Simulation summary

With SG4, we obtain for orthorhombic SnGe2SiO8 in Cmmm an electron effective mass m* of 0.25 mₑ. Calculations on rhombohedral Cd4Zn3S6Se in R3m ((0001) biaxial strain, ε = +0.5%) with SevenNet-l3i5 (machine-learned potential) yield a frequency of the lowest Γ-point optical mode (negative values denote imaginary frequencies) of 22.86 cm^-1. With AM05, we obtain for monoclinic In2SiGeO7 in P2_1 (remark: doubtful: it includes the strain energy of another functional's geometry) a heat of formation of -1.91 eV per atom. With r²SCAN, we obtain for GaBP2 in P-4m2 (+0.8% uniaxial strain along [100]) a theoretical minimum direct band gap of 0.935 eV. With HSE, we obtain for InAlSb2 in P-4m2 (+1.6% biaxial strain in the (001) plane) a theoretical energy band gap of 1.03 eV. Calculations on tetragonal LaIrAl3 in I4mm with HSE yield a theoretical energy band gap of 0.00 eV. Calculations on triclinic Ti2S4Br3Cl in P1 with SevenNet-l3i5+D3(BJ) (machine-learned potential) yield a mean atomic volume of 22.8 A^3/atom. With GGA-PBEsol, we obtain for γ′-Ni3Al in Pm-3m ((110) biaxial strain, ε = +2.4%) a frequency of the lowest Γ-point optical mode (negative values denote imaginary frequencies) of 195.8 cm^-1. Calculations on cubic Cr6AlGe in Pm-3 with LDA (remark: doubtful: it includes the strain energy of another functional's geometry) yield a heat of formation of -0.13 eV per atom. Experiment gives TeO2 (alpha-TeO2 (paratellurite), P41212) a smallest direct gap of 3.79 eV (powder, diffuse reflectance spectroscopy). With rVV10, we obtain for orthorhombic TeO2 in Pmc2_1 a theoretical minimum direct band gap of 3.101 eV. Calculations on tetragonal Ga2GeS in I-42d (external pressure of 4 GPa) with r²SCAN yield a frequency of the lowest Γ-point optical mode (negative values denote imaginary frequencies) of 74.85 cm^-1. Experimentally, unstrained InN (wurtzite, P63mc) has a hole mobility of 30 cm²/(V s) (300 K). With PBEsol on HSE06 bands with spin–orbit coupling, we obtain for InN (sheared by +4.5% between the [1-100] and [0001] axes) a hole mobility μh at 300 K (averaged over directions) of 114.5 cm² V⁻¹ s⁻¹. Calculations on monoclinic ZrTe2S6 in C2/m ((001) biaxial strain, ε = -2%) with r2SCAN+D3(BJ) yield a mean atomic volume of 23.6 A^3/atom. Calculations on rhombohedral Y6MoO12 in R-3 (+3% axial strain along [11-20] at fixed cross-section) with GGA-PBEsol yield a static dielectric constant ε0 of 37.9. With mBEEF, we obtain for hexagonal NaBC in P-6m2 a heat of formation of -0.14 eV per atom. Calculations on tetragonal Pb4SbSe2Br in I4/mmm with r²SCAN yield a heat of formation of -0.53 eV per atom.